{"compound": "NiCo2CuAl2", "space_group": "P-4m2", "method": "PET-OMat-S (machine-learned potential)", "volume [Å³ per atom]": 14}
{"compound": "AgIn2Sn2", "space_group": "I4mm", "method": "r2SCAN", "remark": "doubtful: this method may have relaxed the cell to another structure than the given one", "volume [Å³ per atom]": 25}
{"compound": "ZrNbCN", "space_group": "P4/mmm", "system": "-1.5% uniaxial strain along [001]", "method": "WC", "volume [Å³ per atom]": 11}
{"compound": "WNbSe2Te2", "space_group": "P-6m2", "method": "PBE+D3(BJ)", "volume [Å³ per atom]": 22}
{"compound": "GaAlN2", "space_group": "P3m1", "system": "uniaxial strain ∥ [0001]: +2%", "method": "PBEsol", "volume [Å³ per atom]": 11}
{"compound": "TiSnSe4", "space_group": "P3m1", "system": "under an applied pressure of 1.5 GPa", "method": "PBE+D3(BJ)", "volume [Å³ per atom]": 22}
{"compound": "ErEuPd8B2", "space_group": "P6/mmm", "method": "PBE+U", "volume [Å³ per atom]": 16}
{"compound": "InGaPSb", "space_group": "Pmm2", "system": "-0.8% equibiaxial strain in (010)", "method": "PBEsol", "volume [Å³ per atom]": 27}
{"compound": "gamma-ZrH", "space_group": "P42/mmc", "system": "at 12 GPa", "method": "PBEsol", "volume [Å³ per atom]": 12, "observed": "ZrH (P42/mmc) at ambient pressure: volume 13.01 Å³/atom (diffraction)"}
{"compound": "Hg6SSe5", "space_group": "R3", "method": "Stillinger-Weber (force field)", "volume [Å³ per atom]": 28}
{"compound": "YIn2AlN4", "space_group": "P2/m", "method": "PET-OMAD-S (machine-learned potential)", "volume [Å³ per atom]": 12}
{"compound": "Sr3SiS", "space_group": "P3m1", "method": "PBEsol", "volume [Å³ per atom]": 33}
{"compound": "Hf2N2Te", "space_group": "P-3m1", "method": "SevenNet-0 (machine-learned potential)", "volume [Å³ per atom]": 16}
{"compound": "Cr2Fe2C", "space_group": "P4/mmm", "system": "uniaxial strain ∥ [001]: -2%", "method": "MACE-MPA-0 (machine-learned potential)", "volume [Å³ per atom]": 11}
{"compound": "AgFeMn2O6", "space_group": "R3", "method": "PBEsol", "volume [Å³ per atom]": 10}
{"compound": "Ca2RuO4", "space_group": "Cmce", "system": "-2% biaxial strain in the (001) plane", "method": "r2SCAN", "volume [Å³ per atom]": 12, "observed": "unstrained Ca2RuO4 (Pbca): volume 12.69 Å³/atom (diffraction)"}